formula, space group, system, method, remark, highest Γ-point phonon frequency [cm^-1], expt.
tetragonal MgNbPt2, P4/mmm, -, GGA-PBEsol, without LO-TO splitting, 302, -
trigonal Sn3S2Te4, P3m1, on the lattice of Zr3S2Te4, r2SCAN+rVV10, without LO-TO splitting, 289, -
Cu2BrI, P42cm, -, rVV10, without LO-TO splitting, 288, -
CuBiW2O8, P1, -, r²SCAN, without LO-TO splitting, 891, -
monoclinic Li2CdSnS3Se, Cm, -, PET-MAD-S 1.6 (machine-learned potential), without LO-TO splitting, 376, -
rhombohedral Cr3Bi2, R-3m, -, PET-OMat-S (machine-learned potential), without LO-TO splitting, 286, -
tetragonal Ru4NiPd3Si4, I-42m, -, GGA-PBEsol, without LO-TO splitting, 456, -
tetragonal Ru2Ge3, P-4c2, +1.5% biaxial strain in the (001) plane, PET-OMat-S (machine-learned potential), without LO-TO splitting, 300, -
trigonal BaNiZnF6, P312, -, r²SCAN, without LO-TO splitting, 451, -
rhombohedral GaS, R-3m, -1% uniaxial strain along [0001], rev-vdW-DF2, without LO-TO splitting, 354, "GaS (3R rhombohedral R-3m): highest zone-centre phonon = 362 cm⁻¹ (film, Raman)"
monoclinic SiP, C2/m, -1.5% uniaxial strain along [010], HSE06+D3(BJ), without LO-TO splitting, 578, unstrained SiP (Cmc21): highest zone-centre phonon = 554 cm⁻¹ (polarised Raman)
tetragonal MgZnTe2, I-42d, -1% biaxial strain in the (110) plane, HSE, without LO-TO splitting, 262, -
rhombohedral Y2TeH4, R-3m, -, GGA-PBEsol, without LO-TO splitting, 1150, -
orthorhombic Hf2NbRh6Zn3, Immm, "-2.25% uniaxial strain along [010], other dimensions held", MACE-MPA-0 (machine-learned potential), without LO-TO splitting, 218, -
HgPbS, Pmn21, -, GGA-PBEsol, without LO-TO splitting, 201, -
tetragonal Ni4Zn3Al, I4/mmm, at 2.5 GPa, HSE03, without LO-TO splitting, 332, -
Ca3MgO, Pm-3m, -, GGA-PBEsol, without LO-TO splitting, 254, -
tetragonal Y2ScInN4, P4/mmm, +1.5% biaxial strain in the (001) plane, vdW-DF3-opt1, without LO-TO splitting, 503, -
CdGeAsSb, Cc, +2% biaxial strain in the (100) plane, GGA-PBEsol, without LO-TO splitting, 236, -
Tl4SbBi3, P-43m, on the lattice of In4SbBi3, r²SCAN, without LO-TO splitting, 144, -
rhombohedral MgLu2SnO6, R-3, -, LDA, without LO-TO splitting, 664, -
sphalerite-type CdSe, -, -, PET-OMat-S (machine-learned potential), without LO-TO splitting, 155, "zone-centre TO phonon = 169 cm⁻¹ (zincblende, 300 K)"
tetragonal Nb5Au, P4/mmm, -, HSE, without LO-TO splitting, 228, -
tetragonal YRhAl5, P4/mmm, -, GGA-PBEsol, without LO-TO splitting, 358, -